TbTiSi (P4/nmm): calculated and measured properties

Volume
- calculated, DFT (r2SCAN): 20.77 Å³/atom
- calculated, DFT (PBEsol): 19.65 Å³/atom
- calculated, MACE-MPA-0 (machine-learned potential): 20.22 Å³/atom
- experiment: 20.44 Å³/atom (diffraction)

Lattice constant a
- calculated, DFT (PBEsol): 3.974 Å
- experiment: 4.024 Å (diffraction)
- experiment: 4.038 Å (powder X-ray diffraction)

Lattice constant c
- calculated, DFT (PBEsol): 7.465 Å
- experiment: 7.579 Å (powder X-ray diffraction)
- experiment: 7.574 Å (diffraction)